Q: What does r²SCAN give for sodium lutetium sulfide (NaLuS2) in R-3m, #166?
A: The enthalpy of formation is -2.11 eV atom⁻¹.

Q: What does revPBE+D3 give for Nd2Te3 in Pnma?
A: The enthalpy of formation is -1.50 eV atom⁻¹.
Experimentally, Nd2Te3 (phase not stated) has a formation enthalpy of -190 kcal/mol (298 K).

Task: estimate the BEEF-vdW result for perovskite KMgF3.
Answer: enthalpy of formation -3.43 eV atom⁻¹

Task: estimate the r2SCAN+D4 result for osbornite (TiN).
Answer: longitudinal sound speed cl 10.3 km s⁻¹, shear sound velocity 6.16 km s⁻¹ and Debye temperature (ΘD) 960 K
Experimentally, it has a longitudinal speed of sound of 9.4 km/s (Brillouin scattering), a transverse speed of sound of 5.72 km/s (Brillouin scattering) and a Debye temperature of 636 K (B1, calorimetric, computed per mole of metal atoms only, low-temperature specific heat).

Task: estimate the r2SCAN0 result for FeGe2 in I4/mcm.
Answer: enthalpy of formation 0.20 eV atom⁻¹

Q: What does revPBE give for B1 KI?
A: The cell parameter a is 7.393 Å.
Experiment gives it a = 7.05 Å (298 K).

Task: estimate the AM05 result for cesium erbium zinc telluride (CsErZnTe3) in Cmcm, #63.
Answer: cell parameter a 4.343 Å, cell parameter along the b axis 17.195 Å and unit-cell parameter c 11.477 Å
When it is measured, a = 4.36, b = 16.706, c = 11.534 Å (153 K, diffraction, on the paper's own axes).

Task: estimate the r2SCAN+D4 result for barium titanium oxide (BaTi4O9) in Pmmn, #59.
Answer: volume 12.4 Å³ per atom

Q: What does revPBE+D3 give for cubic SiB6 (remark: D3 may have made this false)?
A: The calculated minimum vertical gap between the valence and conduction bands is 0.57 eV.
In the lab, SiB6 (Pnnm) shows a band gap of 0.5 eV (approximate).

Task: estimate the revPBE+D3 result for half-Heusler NbFeSb.
Answer: C33 352 GPa, C44 76.2 GPa and C66 76.2 GPa

Q: What does r²SCAN give for gadolinium silicide (GdSi) in Pnma, #62?
A: The enthalpy of formation is -0.84 eV atom⁻¹.

Q: What does MS2 give for NbS2Cl2 in C2/m?
A: The volume is 24.0 Å³ per atom.
Experiment gives NbS2Cl2 (C2/m) a volume of 21.90 Å³/atom (diffraction).